Computed values

Task: estimate the PET-OMat-S (machine-learned potential) result for hafnium chromium nitride (HfCrN2) in #187.
Answer: cell volume per atom 9.9 Å³ per atom

Task: estimate the PBE result for half-Heusler MgCuSb in F-43m.
Answer: cell volume per atom 20.3 Å³ per atom
Measurements on it find a volume of 19.55 Å³/atom (diffraction).

Task: estimate the PBEsol result for strontium calcium titanium oxide (Sr2CaTi3O9) in #123 (at p = 4.5 GPa).
Answer: cell volume per atom 11.4 Å³ per atom

Task: estimate the r²SCAN result for FeB4 in Pnnm (at 7.5 GPa).
Answer: cell volume per atom 6.9 Å³ per atom
In the lab, FeB4 (Pnnm) at ambient pressure shows a volume of 7.28 Å³/atom (diffraction).

Q: What does PBEsol give for B3PAs2 in #44 (+2.4% (100) biaxial strain)?
A: The cell volume per atom is 13.4 Å³ per atom.

Task: estimate the PBEsol result for GaAlB2N4 in #8.
Answer: cell volume per atom 8.3 Å³ per atom

Q: What does PBE give for barium cadmium phosphide (BaCd2P2) in #164 (-0.8% (0001) biaxial strain)?
A: The cell volume per atom is 25.8 Å³ per atom.

Q: What does PBEsol give for HfZr3O8 in Pm?
A: The cell volume per atom is 11.7 Å³ per atom.

Task: estimate the PBEsol result for rubidium calcium hydride (Rb2CaH4) in #139 (-1% (110) biaxial strain).
Answer: cell volume per atom 20.2 Å³ per atom
Measurements on unstrained Rb2CaH4 (I4/mmm) find a volume of 21.43 Å³/atom (diffraction).

Q: What does EAM (force field) give for the Ti-Ag compound Ti3Ag in #221?
A: The cell volume per atom is 18.0 Å³ per atom.
Experiment gives Ti3Ag (P4/mmm) a volume of 17.31 Å³/atom (diffraction).

Q: What does rigid-ion Morse (force field) give for magnesium zinc oxide (Mg5ZnO6) in #10?
A: The cell volume per atom is 9.4 Å³ per atom.

Task: estimate the PBEsol result for aluminum gallium nitride (AlGaN2) in #26.
Answer: cell volume per atom 10.9 Å³ per atom

Task: estimate the PBE result for Al2CO in P-6m2.
Answer: cell volume per atom 10.7 Å³ per atom

Q: What does PET-MAD-S 1.6 (machine-learned potential) give for dimagnesium plumbide in #164?
A: The cell volume per atom is 25.0 Å³ per atom.
In experiments on Mg2Pb (Fm-3m), the volume is 26.38 Å³/atom (293 K, diffraction).

Q: What does rev-vdW-DF2 give for boron monoarsenide in #194?
A: The cell volume per atom is 18.3 Å³ per atom.
Experimentally, BAs (F-43m) has a volume of 13.63 Å³/atom (diffraction).

Q: What does r²SCAN give for titanium carbide (Ti8C5) in #166?
A: The cell volume per atom is 12.4 Å³ per atom.

Q: What does r²SCAN give for cubic perovskite calcium ruthenium trioxide?
A: The cell volume per atom is 11.9 Å³ per atom.
In the lab, CaRuO3 (Pnma) shows a volume of 11.29 Å³/atom (diffraction).

Task: estimate the PBEsol result for M'-YTaO4 in P2/c.
Answer: cell volume per atom 12.1 Å³ per atom
When it is measured, the volume is 12.21 Å³/atom (diffraction).

Q: What does GFN1-xTB (tight binding) give for Ga4AlP4As in #44 (-0.8% (001) biaxial strain)?
A: The cell volume per atom is 22.2 Å³ per atom.

Task: estimate the PET-OMat-S (machine-learned potential) result for lanthanum yttrium oxide (La4Y2O9) in #12.
Answer: cell volume per atom 15.6 Å³ per atom

Task: estimate the PBEsol result for RhCo11 in Pmm2 (at 10 GPa).
Answer: cell volume per atom 10.3 Å³ per atom

Q: What does PBEsol give for titanium tantalum oxide (TiTaO4) in #65 (+0.5% (100) biaxial strain)?
A: The cell volume per atom is 11.2 Å³ per atom.

Q: What does PBE give for LaPt5 in P6/mmm (-3% biaxial strain in the (0001) plane)?
A: The cell volume per atom is 18.4 Å³ per atom.
In the lab, unstrained LaPt5 (P6/mmm) shows a volume of 18.42 Å³/atom (diffraction).

Q: What does PBE+D3(BJ) give for hafnium titanium selenide (Hf2TiSe6) in #164?
A: The cell volume per atom is 22.9 Å³ per atom.